Formula  Symmetry  System  experiment  Functional  Remark  Heat of formation [eV/atom]
AgAlO₂ (silver aluminate)  R3̄m, rhombohedral  -  -  MACE-MPA-0 (machine-learned potential)  -  -1.96
ScAlO₃ (scandium aluminate)  R3̄, rhombohedral  R3 ordering, 36% unlike pairs  -  SevenNet-0 (machine-learned potential)  -  -3.22
Ti₂O₃ (titanium(III) oxide)  R3̄m, rhombohedral  -  Ti2O3 (R-3c): formation enthalpy = -3.153 eV/atom (298 K, Kubaschewski thermochemical tables)  DFT-LDA  doubtful: it relaxed to a cell whose proportions differ from the given one's by over 8%  -2.64
ordered ZnTe₀.₂₅Se₀.₇₅  P4̄3m, cubic  -  -  r2SCAN meta-GGA  -  -0.76
TiC₃O₈  C2, monoclinic  -  -  DFT (PBEsol)  -  -1.47
Ti₃CN₂  I4/mmm, tetragonal  -  -  WC  doubtful: it includes the strain energy of another functional's geometry  -1.64
CdHfMoO6  P312  -  -  vdW-DF-C09  -  -2.55
Hf₃Zr₃AlPb  R3̄, rhombohedral  -  -  SevenNet-l3i5 (machine-learned potential)  -  -0.18
Ta3NbC4  P4/mmm  -  -  DFT (PBE)  -  -0.65
LiMgF3  Pm-3m  -  -  DFT-LDA  -  -3.02
ordered SrHf₀.₅Zr₀.₅O₃  C2/m, monoclinic  -  -  MS2  -  -3.53
BaEu₂Au₂  R3̄, rhombohedral  -  -  PBE+U  -  -0.64
Li₂TaSbO₆  R3̄, rhombohedral  -  -  DFT (PBE)  -  -2.15
LaAgOTe  P3m1, trigonal  -  -  r2SCAN+D3(BJ)-ATM  -  -1.65
TiTaCSi  R3m, rhombohedral  -  -  r2SCAN meta-GGA  -  -0.61
SmCo₄B  P6/mmm, hexagonal  -  -  DFT (PBE)  -  -0.25
Ga₂AlBP₄  Cm, monoclinic  -  -  MACE-MPA-0 (machine-learned potential)  -  -0.29
ZrHf₂N₄  Pm, monoclinic  -  -  r2SCAN+D3(BJ)-ATM  doubtful: it includes the strain energy of another functional's geometry  -1.74
Cd₂ZnO₃  C2/m, monoclinic  -  -  DFT-LDA  -  -1.01
ordered Cd₀.₅Zn₀.₅S  P3m1, trigonal  -  -  PBEsol+D3(BJ)  -  -0.74
ordered Zr₀.₅Ti₀.₅Si₂  C2/m, monoclinic  -  -  MACE-MPA-0 (machine-learned potential)  -  -0.59
WRe₃S₄Te₄  P3m1, trigonal  -  -  DFT (PBE)  doubtful: it includes the strain energy of another functional's geometry  -0.08
RhCuAl₂  P2/m, monoclinic  -  -  MACE-MPA-0 (machine-learned potential)  -  -0.47
ordered CdS₀.₅Se₀.₅  P4̄m2, tetragonal  -  -  DFT (PBEsol)  -  -0.58
V₄CrN₅  I4/m, tetragonal  -  -  DFT (PBEsol)  -  -1.07
TiTa₂MoCo₈  P3m1, trigonal  -  -  MACE-MPA-0 (machine-learned potential)  -  -0.19
AuAlSn₂  P3̄m1, trigonal  -  -  DFT (PBE)  doubtful: it includes the strain energy of another functional's geometry  -0.08
ZrV₂IrSi₄  Pm, monoclinic  -  -  DFT (PBE)  doubtful: it includes the strain energy of another functional's geometry  -0.44
Ag₂MnGeTe₄  I4̄2m, tetragonal  -  -  DFT (PBE)  not the ground state; doubtful: it includes the strain energy of another functional's geometry  0.10
K₃NbO₈  I4̄2m, tetragonal  -  -  WC  doubtful: it includes the strain energy of another functional's geometry  -1.46
BaTiO3  Amm2  -  BaTiO3 (P4mm): formation enthalpy = -1660 kJ/mol, or -3.441 eV/atom (298 K, Barin's thermochemical tables)  rSCAN  -  -3.42
MgSrO₄  I422, tetragonal  -  -  MACE-MPA-0 (machine-learned potential)  -  -1.63